Calculated properties

HSE06@PBE run on Cd2Zn2S3Se (P3m1), +1.5% uniaxial strain along [0001] finished: computed E_gap = 2.10 eV
TPSS run on InS, atomically thin sheet, +1.5% uniaxial strain in its plane, at right angles to a shortest lattice vector finished: computed E_gap = 2.07 eV
HSE06@PBE run on SnMoTeO8 (P3m1) finished: computed E_gap = 3.21 eV
HSE06@PBE run on NaGeI3 (P21/m) finished: computed E_gap = 2.98 eV
GW (G0W0 from PBE) run on ZnO (F-43m), -1.5% biaxial strain in the (111) plane finished: computed E_gap = 1.70 eV [observed: unstrained ZnO (zinc blende, F-43m): band gap 3.27 eV]
PBE0 run on LiS (P63/mmc) finished: computed E_gap = 2.84 eV
r2SCAN meta-GGA run on Hg4SSe2Te (P3m1) finished: computed E_gap = 0.00 eV
r2SCAN meta-GGA run on GdB2C2 (P4/mbm) finished: computed E_gap = 0.00 eV
HSE06@PBE run on Bi2Te3, sheet finished: computed E_gap = 1.37 eV
PBEsol+D3 run on wurtzite GaAs (P63mc) finished: computed E_gap = 0.49 eV [observed: GaAs (zincblende, F-43m): band gap 1.42 eV (297 K, earlier measurement quoted from literature)]
HSE06 hybrid DFT run on GaBAs2 (R3m) finished: computed E_gap = 1.03 eV
HSE06 hybrid DFT run on WMoSe2Te2 (P3m1), -1.5% biaxial strain in the (0001) plane finished: computed E_gap = 0.98 eV
r2SCAN+D4 run on In2GaP3 (P3m1) finished: computed E_gap = 0.99 eV
AM05 run on Ta3Ti2C5 (C2/m) finished: computed E_gap = 0.00 eV
rSCAN run on Mg5Zn2Se7 (Immm) finished: computed E_gap = 0.60 eV
r2SCAN meta-GGA run on GaAlN2 (Cm) finished: computed E_gap = 3.14 eV